{"formula": "magnetite (iron(II,III) oxide)", "case": "-1% uniaxial strain along [110]", "xc": "HSE", "theoretical Eg [eV]": 0.00}
{"formula": "rhombohedral B5AlN4As2", "sg": "R3", "case": "on the lattice of B5AlN4P2", "xc": "r²SCAN", "strong-absorption onset (α = 10 μm⁻¹) [eV]": 3.374, "R(589 nm) [%]": 22.74, "real refractive index (589 nm)": 2.823, "extinction coefficient at 589 nm": 0.000, "real refractive index (193 nm)": 2.842, "extinction coefficient at 193 nm": 1.361}
{"formula": "tetragonal Cu2Cr", "sg": "I4/mmm", "xc": "MS2", "remark": "not the ground state; doubtful", "ΔEf [eV per atom]": 0.30}
{"formula": "hexagonal BiSc2Sb", "sg": "P-6m2", "xc": "GGA-PBEsol", "DOS near EF (about ±0.4 eV) [states/eV per atom]": 0.288, "relative energy taking the P3m1 atomic ordering with 25% unlike-species pairs as zero [meV/atom]": 0.308}
{"formula": "orthorhombic Fe3B (triiron boride)", "sg": "Pnma", "case": "+2% biaxial strain in the (010) plane, other dimensions held", "xc": "HISS", "DOS near EF (about ±0.4 eV) [states/eV per atom]": 0.230, "degree of spin polarisation around EF [%]": -12.56, "largest single-site spin moment (m_max) [Bohr magnetons]": 3.026}
{"formula": "monoclinic Ru5Nb4Ta", "sg": "P2/m", "xc": "revTPSS", "DOS near EF (about ±0.2 eV) [states/eV per atom]": 0.674}
{"formula": "orthorhombic C2H6Cl5TaTe", "sg": "Cmc2_1", "xc": "rVV10", "ΔEf [eV per atom]": -0.72}
{"formula": "tetragonal MnN (manganese mononitride)", "sg": "I4/mmm", "xc": "WC", "DOS near EF (about ±0.4 eV) [states/eV per atom]": 0.552, "largest single-site spin moment (m_max) [Bohr magnetons]": 2.820, "measured": "MnN (theta-MnN, tetragonally distorted NaCl type, I4/mmm): ordered moment = 3.3 μB (for Mn, 300 K, neutron powder diffraction)"}
{"formula": "tetragonal CO2 (carbon dioxide)", "sg": "P4_2/mnm", "case": "at 1.5 GPa", "xc": "DFT-LDA", "theoretical Eg [eV]": 6.31}
{"formula": "tetragonal CuAuPd6", "sg": "P4/mmm", "case": "+1.2% uniaxial strain along [001]", "xc": "HSE", "remark": "doubtful", "DOS near EF (about ±0.2 eV) [states/eV per atom]": 0.758}
{"formula": "monoclinic PbMgSe2", "sg": "C2/m", "xc": "r²SCAN", "length of lattice vector a [Å]": 13.63, "lattice parameter b [Å]": 4.105, "unit-cell edge length c [Å]": 7.295, "calculated density [g/cc]": 6.450, "mean nearest-neighbour distance [Å]": 2.846, "conventional unit cell angle β [degrees]": 100.8}
{"formula": "tetragonal Mn5WSc4", "sg": "P4/mmm", "case": "spins ferromagnetic", "xc": "GGA-PBEsol", "atomic volume [Å^3/atom]": 15.0}
{"formula": "cubic WSb2", "sg": "Pa-3", "xc": "PET-OMAD-S (machine-learned potential)", "ΔEf [eV per atom]": 0.80}
{"formula": "tetragonal Sn2NiPd", "sg": "P4mm", "case": "+4.5% biaxial strain in the (001) plane", "xc": "PET-OMat-S (machine-learned potential)", "atomic volume [Å^3/atom]": 19.5}
{"formula": "monoclinic CuBr2 (copper(II) bromide)", "sg": "C2/m", "xc": "r²SCAN", "DOS near EF (about ±0.2 eV) [states/eV per atom]": 0.690, "average Fermi velocity [10⁵ m/s]": 3.401}
{"formula": "trigonal Ga2InTeSe2", "sg": "P3m1", "xc": "evGW@r2SCAN", "theoretical Eg [eV]": 1.24}
{"formula": "IrPt12Ga3", "sg": "P4/mmm", "xc": "GGA-PBEsol", "calculated density [g/cc]": 19.24, "mean nearest-neighbour distance [Å]": 2.740, "length of lattice vector a [Å]": 3.902, "unit-cell edge length c [Å]": 15.54, "average distance from the Pt site to its 12 nearest neighbors [Å]": 2.756}
{"formula": "tetragonal CrMn8", "sg": "I4/mmm", "xc": "PET-OMat-S (machine-learned potential)", "single-crystal elastic constant C11 [GPa]": -11.15, "single-crystal elastic constant C12 [GPa]": 221.1, "single-crystal elastic constant C13 [GPa]": 88.67, "single-crystal elastic constant C33 [GPa]": 120.0, "single-crystal elastic constant C44 [GPa]": 112.6}
{"formula": "TiPtAl2", "sg": "P21/m", "xc": "r2SCAN+rVV10", "ΔEf [eV per atom]": -0.72}
{"formula": "tetragonal In3P2Sb", "sg": "I4/mmm", "case": "at 1 GPa", "xc": "r2SCAN-L", "DOS near EF (about ±0.2 eV) [states/eV per atom]": 0.526}
{"formula": "Fe5CoNi2", "sg": "I4/mmm", "case": "+2% biaxial strain in the (001) plane", "xc": "GGA-PBEsol", "DOS near EF (about ±0.2 eV) [states/eV per atom]": 0.935, "degree of spin polarisation around EF [%]": -46.52, "largest single-site spin moment (m_max) [Bohr magnetons]": 2.562, "average in-plane normal stress (+ tensile, − compressive) [GPa]": 4.755}
{"formula": "TaNb2VN4", "sg": "Pmm2", "case": "+3% biaxial strain in the (001) plane, other dimensions held", "xc": "GGA-PBEsol", "elastic strain energy [meV/atom]": 45.87, "average in-plane normal stress (+ tensile, − compressive) [GPa]": 22.88}
{"formula": "tetragonal LiAlSe2 (lithium aluminum selenide)", "sg": "I-42d", "xc": "GGA-PBEsol", "calculated density [g/cc]": 3.473, "mean nearest-neighbour distance [Å]": 2.432, "length of lattice vector a [Å]": 5.855, "unit-cell edge length c [Å]": 10.70, "average distance from the Li site to its 4 nearest neighbors [Å]": 2.536}
{"formula": "RbBeP", "sg": "P63/mmc", "xc": "r²SCAN", "isotropic shear modulus μ (Hill approximation) [GPa]": 35.61, "polycrystalline Young's modulus (Hill) [GPa]": 85.18, "single-crystal elastic constant C11 [GPa]": 126.3, "single-crystal elastic constant C12 [GPa]": 27.55, "single-crystal elastic constant C13 [GPa]": 8.53}
{"formula": "hexagonal AlZn2Y", "sg": "P6_3/mmc", "xc": "r²SCAN", "compression modulus [GPa]": 78}
{"formula": "tetragonal Ir9Co2Rh", "sg": "P4/mmm", "xc": "MACE-MPA-0 (machine-learned potential)", "compression modulus [GPa]": 360}
{"formula": "orthorhombic Pb2SrBa3O8", "sg": "Amm2", "xc": "r²SCAN", "remark": "doubtful", "directionally averaged hole effective mass (harmonic mean) [m₀]": 2.075}
{"formula": "trigonal InAu2PdCo", "sg": "P3m1", "xc": "DFT-LDA", "theoretical Eg [eV]": 0.00}
{"formula": "monoclinic SbOBr3", "sg": "C2/m", "xc": "rev-vdW-DF2", "atomic volume [Å^3/atom]": 26.2}
{"formula": "orthorhombic Cu2Sr2O5", "sg": "Pbam", "case": "-3% uniaxial strain along [001]", "xc": "PBEsol+DMFT", "maximum PM-phase persistent d-shell moment [Bohr magnetons]": 0.012, "instantaneous d-shell moment (maximum over sites) [Bohr magnetons]": 0.861, "quasiparticle mass renormalization": 1.147}
{"formula": "trigonal InCu6Ba2", "sg": "P-3m1", "case": "on the lattice of Ba2Ag6In", "xc": "r²SCAN", "DOS near EF (about ±0.2 eV) [states/eV per atom]": 0.530}
{"formula": "trigonal U2SbN2", "sg": "P-3m1", "xc": "GGA-PBEsol", "magnetic moment [μB per atom]": 0.57}